Calculated properties

| crystal | space group | functional | remark | result | experimental value |
|---|---|---|---|---|---|
| orthorhombic TaReB | Pmma, no. 51 | revTPSS | - | formation energy -0.63 eV per atom | - |
| sapphire (aluminum(III) oxide) | - | the RPA on the bulk modulus (on r2SCAN's orbitals) | - | bulk modulus in the random-phase approximation 258 GPa | bulk modulus 239 GPa (powder, X-ray diffraction under hydrostatic compression) |
| monoclinic CoMn2O5 | P21, no. 4 | r2SCAN+U | - | largest local moment 2.65 Bohr magnetons; energy advantage of parallel spin alignment over the best alternative arrangement -37 meV per magnetic atom | - |
| monoclinic Sc4Ni2In3Si | P2/m, no. 10 | r²SCAN | the magnetic order is undecided | largest local moment 0.24 Bohr magnetons; saturation magnetic polarisation J_s 0.01 T; absolute spin polarisation at the Fermi level 2 %; energy advantage of parallel spin alignment over the best alternative arrangement 0.0 meV per magnetic atom | - |
| hexagonal Zr7B3 | P63mc, no. 186 | r²SCAN | - | mean atomic volume 17.7 A^3/atom | - |
| cubic Ti4CN3 | Pm-3m, no. 221 | PBEsol with the coupling to phonons | - | electronic specific heat coefficient γ 10.20 mJ/(mol K²) | - |
| CaCo2AlSi2 | Amm2 | derived from the RPA on the volume (on r2SCAN's orbitals) | - | mass density ρ within the random phase approximation (RPA) 4.38 g/cm3 | - |
| MnFe | Pnma | GGA-PBEsol | - | calculated energy gap 0.00 eV | - |
| monoclinic RuAl2Sn4 | P2/m, no. 10 | r²SCAN | - | calculated energy gap 0.00 eV | - |
| orthorhombic V6Fe12Ga5Ge | Cmmm, no. 65 | r²SCAN | - | modulus of rigidity 92 GPa; tensile modulus 231 GPa | - |
| cubic ScCuGe | F-43m, no. 216 | r²SCAN | - | K_0 107 GPa | - |
| monoclinic Sr2Co2ScN3 | P2/m, no. 10 | r²SCAN | - | mean atomic volume 16.1 A^3/atom | - |
| monoclinic Y3CuO5 | P21/m, no. 11 | r²SCAN | - | formation energy -3.22 eV per atom | - |
| Cu3AsP | P-3m1 | r2SCAN+rVV10 | - | mean atomic volume 14.8 A^3/atom | - |
| alpha-Rh2As(331) surface | - | r²SCAN | - | work function Φ 4.68 eV | - |
| cubic Rh3Sn | Pm-3m, no. 221 | r²SCAN | - | formation energy -0.24 eV per atom | - |